Calculated properties

- BaS3 [Aea2, No. 41]: PBEsol+D3 cell volume per atom 27 Å³/atom [measured: BaS3 (P21212): volume 24.16 Å³/atom (diffraction)]
- ScOBr [Imma, No. 74]: r2SCAN+D3(BJ) cell volume per atom 20 Å³/atom [measured: ScOBr (Pmmn): volume 20.36 Å³/atom (293 K, diffraction)]
- Ca2MgCo2 [Immm, No. 71]: DFT-PBEsol cell volume per atom 20 Å³/atom
- Rh2CuAl5 [Pm]: BEEF-vdW cell volume per atom 14 Å³/atom
- CsCaLaBr6 [P312, No. 149]: DFT-PBEsol cell volume per atom 42 Å³/atom
- CdSnO3 [P2_1/m, No. 11]: DFT-HSE06 cell volume per atom 15 Å³/atom
- ordered In0.75Ga0.25 [Pm-3m, No. 221]: DFT-PBEsol cell volume per atom 24 Å³/atom
- Sn3Ge2C [I-4m2, No. 119], under uniaxial strain of -2% in the [001] direction: DFT-PBEsol cell volume per atom 24 Å³/atom
- Sc3TiBi2P2 [P3m1, No. 156]: DFT-HSE06 cell volume per atom 21 Å³/atom
- ScPb [P2_1/m, No. 11]: DFT (LDA) cell volume per atom 24 Å³/atom
- AsF4 [P1], at 4.5 GPa: r2SCAN+D3(BJ) cell volume per atom 12 Å³/atom
- SrZnGa2O5 [C2, No. 5]: optB88-vdW cell volume per atom 13 Å³/atom